Zr3PtN [Cmcm] by r2SCAN => plasma frequency ω$_{p}$ 3.43 eV, rms band velocity at the Fermi level 4.04 ×10⁵ m/s, ρ$_{0λ}$ product 17.4 ×10⁻¹⁶ Ω m², min. plasma freq. 3.09 eV, max. plasma freq. 3.83 eV, ρλ along the most favorable axis 14.6 ×10⁻¹⁶ Ω m²
Sr$_{2}$Pt$_{3}$ZnGa$_{4}$ intermetallic [No. 115] by r2SCAN => 4p-projected electron count per Ga site in the occupied bands 2.4, gallium 4p band centre (filled states only, Fermi level at zero) -3.10 eV
Ir2MnGa [Fm-3m] by r2SCAN => mean Bader atomic volume of iridium 18.1 Å^3, mean Bader atomic volume of manganese 9.2 Å^3, mean Bader atomic volume of gallium 10.0 Å^3
AuInGa$_{4}$ intermetallic [No. 12] by r2SCAN => ρλ along the worst axis 15.7 ×10⁻¹⁶ Ω m²
MgZn$_{6}$Ga$_{12}$ intermetallic [No. 148] by r2SCAN => density of states at the Fermi level 0.31 per eV per atom
Y$_{5}$Ru$_{2}$Bi intermetallic [No. 140] by r2SCAN => modulus of the bismuth nuclear quadrupole coupling e²Qq/h 7.86 MHz, highest NQR transition frequency for Bi 1.31 MHz
strontium chromium selenide (SrCr$_{5}$Se$_{8}$) [No. 8] by r2SCAN (remark: metallic, and in good metals electrons carry most of the heat) => Pugh ratio (K/G) 1.90, speed of sound (longitudinal) 4.20 km/s, shear wave velocity 2.34 km/s, mean sound speed 2.60 km/s, Debye temp. 278 K, amorphous limit of the lattice thermal conductivity 0.63 W/(m K)
double perovskite AgCs$_{2}$F$_{6}$In [No. 225] by r2SCAN => mean Bader atomic volume of cesium 32.9 Å^3, mean Bader atomic volume of silver 18.9 Å^3, mean Bader atomic volume of indium 11.0 Å^3, mean Bader atomic volume of fluorine 15.0 Å^3
alpha-triphosphorus pentanitride [No. 15] by r²SCAN shifted to the HSE06 gap => refractive index n for 589 nm light polarised at 54° to the c axis 1.88, refractive index n along [010] at λ = 589 nm 1.92, index of refraction at 28° to the a-axis for a wavelength of 589 nm 1.98
ω-zirconium by r2SCAN => imaginary dielectric function ε$_{2}$ (interband only) at 0.5 eV 61, imaginary dielectric function ε$_{2}$ (interband only) at 0.75 eV 50, imaginary dielectric function ε$_{2}$ (interband only) at 1 eV 39, imaginary dielectric function ε$_{2}$ (interband only) at 1.25 eV 34, imaginary dielectric function ε$_{2}$ (interband only) at 1.5 eV 29, imaginary dielectric function ε$_{2}$ (interband only) at 2 eV 26
barium lanthanum cobalt sulfide (BaLa$_{2}$CoS$_{5}$) [No. 140] by r2SCAN => heat of formation -2.08 eV/atom
Cs$_{2}$ZnZr$_{2}$F$_{12}$·6H$_{2}$O [No. 14] by r²SCAN shifted to the HSE06 gap => refractive index n for 589 nm light polarised at 44° to the c axis 1.47, refractive index n along [010] at λ = 589 nm 1.48, index of refraction at 18° to the a-axis for a wavelength of 589 nm 1.49
Na3Sn2ClF6 [R-3c] by r2SCAN => 5s-projected electron count per Sn site in the occupied bands 1.6, occupied Sn 5s band center relative to the valence band maximum -3.52 eV, 5p-projected electron count per Sn site in the occupied bands 1.0, occupied Sn 5p band center relative to the valence band maximum -3.05 eV, 3p-projected electron count per Cl site in the occupied bands 5.6, occupied Cl 3p band center relative to the valence band maximum -1.38 eV
PdAg4Zn15 [P4/mmm] by r2SCAN => average QTAIM charge of Pd -0.65 e, average QTAIM charge of Ag -0.38 e, average QTAIM charge of Zn 0.14 e
Cu$_{2}$SSe$_{2}$Zr [No. 12] by r²SCAN + SOC => energy separation of the spin-split valence bands 0.00 meV, VB spin-splitting coefficient α 0.00 eV Å, SOC-induced conduction-band spin splitting 0.00 meV, conduction-band spin-splitting coefficient α 0.00 eV Å
Sr2FePaO6 [Fm-3m] by r²SCAN+U => E$_{hull}$ 81 meV/atom, ρ 6.47 g/cc, E$_{form}$ (SOC) -3.119 eV/atom
hafnium nickel germanide (Hf$_{2}$Ni$_{9}$Ge) [No. 123] by r2SCAN => real part of the dielectric constant at a wavelength of 633 nm -5.1, Im(ε) at 633 nm 34
Sr2WO5 [C2/c] by HSE06 => computed electronic band gap 3.86 eV [experiment: Sr2WO5 (Pna21): band gap = 4.0 eV (powder, UV-vis diffuse reflectance)]
HfNbAu intermetallic [No. 129] by r2SCAN => real part of the dielectric constant at a wavelength of 633 nm 6.9, Im(ε) at 633 nm 18
VPd12Sb3 [P4/mmm] by r2SCAN => V-projected spin moment magnitude from a calculation with spin-orbit coupling 1.99 μ_B
Ac2NiO4 [I4/mmm] by HSE06 => magnitude of the largest Ni magnetic moment within atomic spheres 1.64 μ_B
tin antimonide (Sn$_{3}$Sb) [No. 21] by r²SCAN+rVV10 => bare Drude plasma energy 8.47 eV, unscreened plasma energy (minimum over polarisation directions) 8.06 eV, lowest-energy plasmon 14.26 eV, localised surface plasmon Q factor (−ε$_{1}$/ε$_{2}$) for 633 nm light 1.4, total solar absorptance of an opaque surface 17 %, visible light transmission (VLT) through a 10 nm film 14 %
Ca$_{5}$Y intermetallic [No. 123] by r2SCAN => max. atomic-sphere spin moment m$_{s}$ 0.55 μ_B
zirconium aluminum carbide (Zr$_{3}$Al$_{3}$C$_{5}$) [No. 194] by r2SCAN => incompressibility 206 GPa [experiment: bulk modulus = 202 GPa (ceramic)]
Ba$_{2}$Ir$_{3}$InSn$_{4}$ intermetallic [No. 115] by r2SCAN => density of states at the Fermi level 0.68 per eV per atom
MgZr$_{6}$Zn intermetallic [No. 123] by r2SCAN => absorptive part ε$_{2}$ of the interband dielectric function averaged from 800 to 2500 nm 52
sodium niobium oxide (NaNb$_{13}$O$_{33}$) [No. 12] by r²SCAN shifted to the HSE06 gap => photon energy at which the direct absorption coefficient reaches 1 μm⁻¹ 4.25 eV, computed absorption onset energy minus bandgap 1.06 eV, photon energy at which the direct absorption coefficient reaches 10 μm⁻¹ 4.47 eV, absorption coefficient at 589 nm from direct transitions 0.00 per μm, ideal solar cell efficiency for a 0.5 μm thick absorber with direct absorption only 0.0 %
Pr2PuN4 [Pbam] by r²SCAN shifted to the HSE06 gap => index of refraction along a at a wavelength of 589 nm 3.17, refractive index n along [010] at λ = 589 nm 3.24, refractive index n$_{c}$ at 589 nm 3.58
Ba$_{3}$Bi$_{2}$O$_{16}$P$_{4}$ [No. 15] by r²SCAN shifted to the HSE06 gap + SOC => photon energy at which the direct absorption coefficient reaches 1 μm⁻¹ 4.76 eV, computed absorption onset energy minus bandgap 0.01 eV, photon energy at which the direct absorption coefficient reaches 10 μm⁻¹ 5.13 eV, absorption coefficient at 589 nm from direct transitions 0.00 per μm, ideal solar cell efficiency for a 0.5 μm thick absorber with direct absorption only 0.0 %
calcium nickel platinum germanide (Ca$_{2}$NiPt$_{3}$Ge$_{4}$) [No. 115] by r2SCAN => imaginary dielectric function ε$_{2}$ (interband only) at 0.5 eV 70, imaginary dielectric function ε$_{2}$ (interband only) at 0.75 eV 58, imaginary dielectric function ε$_{2}$ (interband only) at 1 eV 37, imaginary dielectric function ε$_{2}$ (interband only) at 1.25 eV 28, imaginary dielectric function ε$_{2}$ (interband only) at 1.5 eV 24, imaginary dielectric function ε$_{2}$ (interband only) at 2 eV 12
dimanganese nitride [No. 12] by HSE06 => computed electronic band gap 0.00 eV
strontium gold gallium germanide (SrAuGa$_{2}$Ge) [No. 44] by r2SCAN => real part of the dielectric constant at a wavelength of 633 nm -6.9, Im(ε) at 633 nm 13